Formula	Space group	Case	Method	Remark	Result	experiment
BaRh2SnAs	I4mm	P substituting for As, 1 in 5	BEEF-vdW	-	density of states within about 0.4 eV of the Fermi level 0.512 states/eV per atom	-
vanadium ditelluride (VTe2)	#160	two-dimensional crystal, thickness of 2 layers	r²SCAN+D3(BJ)	-	largest spin moment on one atom 1.235 μB	-
Ti2Ir2In	P4/mbm	neutral In-on-Ti antisite, 30-atom cell, from the pure elements	optB88-vdW	doubtful: it includes the strain energy of another functional's geometry	formation energy 2.1 eV	-
ReZrSe4	#12	-	rVV10	-	volume 23 Å³ per atom	-
BiSn2Ga2	#139	-	TM	-	density of states within about 0.2 eV of the Fermi level 0.576 states/eV per atom	-
In2Co	#140	-	PBEsol+DMFT	-	largest lasting moment of a d shell in the paramagnet 0.238 μB; largest instantaneous moment of a d shell 1.403 μB; mass enhancement of the quasiparticles 1.397	-
pyrite-type tin dioxide	-	Mo_Sn center, dopant: Mo, 6.25%	DD-RSH-CAM	-	computed gap between filled and empty levels 2.006 eV; net spin moment of the cell 1.999 μB; largest spin moment on one atom 1.772 μB	-
L13 CuPt3	-	v_Cu^{×} center, 32-site supercell	HSE06	-	density of states within about 0.4 eV of the Fermi level 0.621 states/eV per atom	-
Rh2Ir	#141	(001) surface plane, film thickness 22.8 Å	r²SCAN+SOC	-	computed band gap 0.0 eV	-
CDW phase of 1T-titanium diselenide	-	two-dimensional crystal, thickness of 2 layers	HSE06+D3(BJ)	doubtful	computed band gap 0.3 eV	TiSe2 (P-3c1): band gap 0.09 eV (film, 3 layers, 10 K, ARPES)
MnP-type palladium monosilicide	-	-	SOGGA	-	density of states within about 0.4 eV of the Fermi level 0.284 states/eV per atom	-
BeSiP2	Pmn21	-	SOGGA11	-	shear modulus (Hill average) 60.02 GPa; Young's modulus (Hill average) 149.4 GPa; Poisson's ratio (Hill average) 0.244; longitudinal speed of sound in a polycrystal 8.445 km/s; transverse speed of sound in a polycrystal 4.912 km/s; elastic Debye temperature 637.0 K	-
Rb2SrCdAs2	P-4m2	neutral Rb vacancy, 24-atom cell, from the pure elements	HSE06	doubtful: it includes the strain energy of another functional's geometry	formation energy 2.2 eV	-
InMgCsAs2	#12	-	AM05	-	hole mass (harmonic mean over directions) 0.559 m_e	-
Rh4YB4	#137	Al_B center, 1 out of 16	PET-OMat-S (machine-learned potential)	-	substitution energy -0.3 eV	-
Ta6CrRu	I4/mmm	-	r²SCAN-L	doubtful: it includes the strain energy of another functional's geometry	formation energy -0.1 eV per atom	-
PbLu2Cl2	#166	-	r²SCAN+rVV10	-	density of states within about 0.2 eV of the Fermi level 0.130 states/eV per atom	-
Ga2Au2HfLa	#187	-	r²SCAN+SOC	-	density of states within about 0.2 eV of the Fermi level 0.662 states/eV per atom	-
HfCs2F4Cl2	#12	v_Cl^{×} center, 36 atoms per supercell, pure elements as reference	r2SCAN	-	formation energy 4.6 eV	-
Y6AsSe5	#12	N_Se center (site 2 of 3), 1 out of 15	HSEsol	-	density of states within about 0.4 eV of the Fermi level 0.338 states/eV per atom	-
molybdenum mononitride (MoN)	#156	Sc_Mo center, 1 out of 18	r2SCAN	-	density of states within about 0.4 eV of the Fermi level 0.514 states/eV per atom	-
TiHf4CN4	#87	v_N^{×} center, 30-site supercell	r²SCAN+SOC	-	density of states within about 0.4 eV of the Fermi level 0.329 states/eV per atom	-
Ga2Y4N	#139	(001) surface plane, film thickness 7.4 Å	r²SCAN+D3(BJ)+SOC	doubtful: it includes the strain energy of another functional's geometry	surface energy 0.9 J/m²	-
TaSiTe	#129	-	r²SCAN+D3(BJ)	-	lattice constant a 3.510 Å; lattice constant c 10.11 Å; density 8.973 g/cm³; mean distance to the nearest neighbour 2.660 Å; mean spacing of the layers 10.11 Å	-